DFT results

| formula | space group | case | measured | method | result |
|---|---|---|---|---|---|
| ScGa$_{3}$Al$_{2}$N$_{6}$ | P$\bar{4}$m2 | Ge substitutional on Ga ($\mathrm{Ge_{Ga}}$) (site 1 of 2), 1 in 12 | - | HSE06 | calculated largest E$_{g}$ near the Fermi energy 3.298 eV; calculated occupied-unoccupied gap 0.000 eV |
| Ba2AuO2Cl | R-3m | Se substituting for Cl, 1 in 7 | - | HSE06 | calculated largest E$_{g}$ near the Fermi energy 3.294 eV; total magnetization of the cell 1 μ_B |
| silver thiophosphate | Pmn2$_{1}$ | - | optical gap = 2.43 eV (at room temperature, by diffuse reflectance) | HSE06 | calculated largest E$_{g}$ near the Fermi energy 2.288 eV; calculated occupied-unoccupied gap 2.288 eV |
| ordered InAs$_{0.25}$Sb$_{0.75}$ | Pm | neutral As-site vacancy ($\mathrm{V_{As}}$), 32-atom cell | - | HSE06 | calculated largest E$_{g}$ near the Fermi energy 0.239 eV; calculated occupied-unoccupied gap 0.000 eV |
| CdAt$_{2}$ | C2/m | Zn substitutional on Cd ($\mathrm{Zn_{Cd}}$), 1 in 12 | - | HSE06+D3(BJ) | calculated largest E$_{g}$ near the Fermi energy 2.000 eV; calculated occupied-unoccupied gap 2.000 eV |
| YScN$_{2}$ | R3m | As substitutional on N ($\mathrm{As_{N}}$) (site 8 of 8), 1 in 24 | - | r²SCAN | calculated largest E$_{g}$ near the Fermi energy 0.244 eV; calculated occupied-unoccupied gap 0.244 eV |
| MgSc2SnN4 | Pmm2 | - | - | TASK | calculated largest E$_{g}$ near the Fermi energy 1.570 eV; calculated occupied-unoccupied gap 1.570 eV |
| CaV2O6 | C2/c | - | - | r²SCAN+rVV10 | calculated largest E$_{g}$ near the Fermi energy 3.650 eV; calculated occupied-unoccupied gap 3.650 eV |